Computed values

formula; space group; system; experiment; theory; result
breithauptite (NiSb); P63/mmc; -; a = 3.942, c = 5.155 Å (NiAs type), density = 8.639 g/cm³ (breithauptite, niccolite type, 298 K, X-ray diffraction); PBEsol; "a 3.914 Å; c-axis lattice parameter 5.078 Å; crystallographic density Dx 8.896 g/cm^3; mean NN distance 2.565 Å; shortest Ni–neighbor distance in the first coordination shell 2.539 Å; maximum distance from Ni to its first-shell neighbors 2.592 Å"
Li₄AsH; #88; -0.75% uniaxial strain along [001]; -; PBEsol; "a 5.347 Å; c-axis lattice parameter 12.39 Å; crystallographic density Dx 1.944 g/cm^3; mean NN distance 1.974 Å; shortest H–neighbor distance in the first coordination shell 1.865 Å; maximum distance from H to its first-shell neighbors 1.865 Å"
YScB2O6; R-3; -; -; PBE; "a 4.893 Å; c-axis lattice parameter 16.07 Å; crystallographic density Dx 3.760 g/cm^3; mean NN distance 1.553 Å; shortest Sc–neighbor distance in the first coordination shell 2.134 Å; maximum distance from Sc to its first-shell neighbors 2.134 Å"
Ruddlesden-Popper Ba₂SnO₄; -; -1.2% biaxial strain in the (001) plane; "Ba2SnO4 (I4/mmm): density = 6.4 g/cm³ (nanostructure, experimental, nanocrystalline powder, hydrostatic in toluene); unstrained Ba2SnO4 (I4/mmm): a = 4.146, c = 13.29 Å (powder X-ray diffraction)"; PBE; "a 4.160 Å; c-axis lattice parameter 13.52 Å; crystallographic density Dx 6.494 g/cm^3; mean NN distance 2.258 Å; shortest Sn–neighbor distance in the first coordination shell 2.080 Å; maximum distance from Sn to its first-shell neighbors 2.099 Å"
Mg5In; P-62m; +1.6% biaxial strain in the (0001) plane; -; PBE; "a 5.645 Å; c-axis lattice parameter 5.086 Å; crystallographic density Dx 2.796 g/cm^3; mean NN distance 3.163 Å; shortest In–neighbor distance in the first coordination shell 3.163 Å; maximum distance from In to its first-shell neighbors 3.259 Å"
In6Se7; P21/m; -; a = 9.433, b = 4.068 Å (300 K, powder X-ray diffraction, on the paper's own axes); PBE; "a 9.620 Å; unit cell dimension b 4.143 Å; c-axis lattice parameter 18.07 Å; crystallographic density Dx 5.829 g/cm^3; mean NN distance 2.755 Å; cell angle beta (conventional cell) 100.8 °"
CuBiSe2; R3m; -; -; PBEsol; "a 4.074 Å; c-axis lattice parameter 21.63 Å; crystallographic density Dx 6.899 g/cm^3; mean NN distance 2.516 Å"
Y2PdInSn4; P4/mmm; +1.5% uniaxial strain along [110]; -; PBEsol; "a 4.623 Å; c-axis lattice parameter 8.612 Å; crystallographic density Dx 7.886 g/cm^3; mean NN distance 3.109 Å; shortest Y–neighbor distance in the first coordination shell 3.066 Å; maximum distance from Y to its first-shell neighbors 3.302 Å"
InGaAlAs₃; #44; -; -; PBEsol; "a 4.098 Å; unit cell dimension b 4.106 Å; c-axis lattice parameter 17.47 Å; crystallographic density Dx 4.930 g/cm^3; mean NN distance 2.491 Å"
Sn₂Si₄C₅Ge; #156; -2% biaxial strain in the (0001) plane; -; rev-vdW-DF2; "a 3.104 Å; c-axis lattice parameter 19.38 Å; crystallographic density Dx 4.955 g/cm^3; mean NN distance 1.987 Å; shortest Si–neighbor distance in the first coordination shell 1.879 Å; maximum distance from Si to its first-shell neighbors 1.905 Å"
RuCo; #65; -; -; PBEsol; "a 2.697 Å; unit cell dimension b 4.331 Å; c-axis lattice parameter 4.230 Å; crystallographic density Dx 10.76 g/cm^3; mean NN distance 2.508 Å; smallest separation between any ruthenium atom and another atom 2.508 Å"
NbWSe₄; #12; +1% biaxial strain in the (100) plane; -; PBE+D3(BJ); "a 25.78 Å; unit cell dimension b 3.386 Å; c-axis lattice parameter 5.861 Å; crystallographic density Dx 7.899 g/cm^3; mean NN distance 2.553 Å; shortest Se–neighbor distance in the first coordination shell 2.539 Å"